Calculated properties

[PW91] ScKO2 (R-3m, rhombohedral), (0001) in-plane biaxial strain of -0.8%: calculated lowest direct bandgap = 4.183 eV
[PET-OMAD-S+D3(BJ) (machine-learned potential)] InBNP (P3m1, trigonal), 5 GPa: Hill shear modulus = 61.95 GPa, VRH Young's modulus = 165.0 GPa, stiffness matrix element C11 = 264.8 GPa, stiffness matrix element C12 = 100.2 GPa, stiffness matrix element C13 = 90.57 GPa, stiffness matrix element C33 = 393.6 GPa
[DFT (LDA)] orthorhombic perovskite barium metatitanate: calculated band gap = 2.3 eV [expt.: BaTiO3 (tetragonal, P4mm): band gap 3.2 eV (approximate)]
[PET-OMat-S (machine-learned potential)] NbVO4 (Cmmm, orthorhombic): atomic volume = 12 Å³/atom
[SevenNet-l3i5 (machine-learned potential)] PtCo2Si6 (Immm, orthorhombic): minimum optical phonon frequency ω_min at the Γ point (imaginary modes negative) = 87.51 cm^-1
[PBE+D3(BJ)] AlB5N6 (Amm2, orthorhombic) (remark: doubtful): mh* (harmonic average over directions) = 1.134 mₑ
[DFT (r2SCAN)] GeBiSbTe4, free-standing 2D crystal (remark: doubtful): EA = 4.2 eV
[DFT (r2SCAN)] indium orthotantalate (Cmmm, orthorhombic), (100) in-plane biaxial strain of +2%: calculated band gap = 2.9 eV
[DFT-PBE] AgI (Fm-3m): atomic volume = 29 Å³/atom [expt.: AgI (P6mm): volume 34.45 Å³/atom (diffraction)]
[rev-vdW-DF2] AlGaAu6H12 (R-3m, rhombohedral), 2 GPa: atomic volume = 13 Å³/atom
[DFT (r2SCAN)] NbN (Fm-3m): stiffness matrix element C44 = 68.10 GPa [expt.: C44 117 GPa (295 K, neutron scattering)]
[DFT (LDA)] NbBiLi2Se6 (P4/m, tetragonal), 0.5 GPa: density of states within about 0.2 eV of the Fermi energy = 0.359 states/eV per atom
[DFT-PBE] monoclinic tungsten diphosphide: a-axis lattice constant = 8.526 Å, unit-cell parameter b = 3.190 Å, c = 7.508 Å, calculated density = 9.162 g/cm3, ⟨dNN⟩ = 2.396 Å, angle between the a and c axes of the conventional cell = 119.2 deg [expt.: a = 8.49, b = 3.162, c = 7.456 Å (alpha, monoclinic OsGe2-type, single crystal, single-crystal X-ray diffraction, on the paper's own axes), density 9.3 g/cm³ (α)]
[EAM (force field)] FePt2Cu (Pmmm), -1% uniaxial strain along [010]: atomic volume = 13 Å³/atom
[PW91] Pb2HfTiO6 (Fm-3m): mh* (harmonic average over directions) = 0.460 mₑ
[SevenNet-0 (machine-learned potential)] AlIn3O6 (R3), R3 order with 50% unlike pairs: atomic volume = 12 Å³/atom
[DFT-PBEsol] ordered Sc0.625Al0.375N (R-3m, rhombohedral): electron effective mass m* = 0.31 mₑ
[DFT-PBE] NiFeB (Amm2, orthorhombic): maximum distance from Fe to its first-shell neighbors = 2.708 Å
[DFT-PBE] Al4Ni3Co (R-3m, rhombohedral): atomic volume = 12 Å³/atom
[DFT-PBEsol] Ti2NbHfSi4 (Pmmm, orthorhombic), biaxially strained by +2% in the (001) plane, cell otherwise fixed: density of states within about 0.2 eV of the Fermi energy = 0.592 states/eV per atom, mean in-plane normal stress in the tension-positive convention = 5.293 GPa
[GFN1-xTB (tight binding)] B2NAs (P-3m1, trigonal) (remark: doubtful: it relaxed to a cell whose proportions differ from the given one's by over 8%): density of states within about 0.2 eV of the Fermi energy = 0.155 states/eV per atom
[DFT-PBE] La2Ge (P63/mmc, hexagonal): density of states within about 0.2 eV of the Fermi energy = 1.415 states/eV per atom
[DFT-PBEsol] Ni4GeSi (P-6m2) (remark: doubtful: it includes the strain energy of another functional's geometry): enthalpy of formation = -0.4 eV/atom
[optB88-vdW] TiGeO4 (Cmmm): calculated band gap = 1.2 eV
[DFT (r2SCAN)] SnVS3Se (P3m1, trigonal): net spin moment = 0.2 μB per atom
[BLYP] Ru3VZr2Si3 (Amm2, orthorhombic), (001) in-plane biaxial strain of +2%: net spin moment = 0.1 μB per atom
[DFT (r2SCAN)] SnSi3O8 (C2/m): shortest Si–neighbor distance in the first coordination shell = 1.760 Å, maximum distance from Si to its first-shell neighbors = 1.876 Å
[CHGNet 0.3.0 (machine-learned potential)] Co5La (Cccm, orthorhombic): atomic volume = 15 Å³/atom [expt.: Co5La (P6/mmm): volume 14.96 Å³/atom (diffraction)]
[r2SCANh] CuPt-ordered InGaSb2 (R3m): calculated lowest direct bandgap = 0.302 eV [expt.: Ga0.5In0.5Sb (alloy, F-43m): band gap 0.43 eV]
[DFT-PBE] NiAs-type MoN (P63/mmc): density of states within about 0.2 eV of the Fermi energy = 0.814 states/eV per atom, Fermi-surface average of vF = 3.582 10⁵ m/s
[DFT-PBE] β-Si3N4 (P63/m), started as P63 (remark: doubtful: it includes the strain energy of another functional's geometry): enthalpy of formation = -1.1 eV/atom [expt.: formation enthalpy -828 kJ/mol, or -1.226 eV/atom (powder, 298.15 K, fluorine combustion calorimetry)]
[PET-MAD-S 1.6 (machine-learned potential)] WMoN2 (P63/mmc): enthalpy of formation = -0.4 eV/atom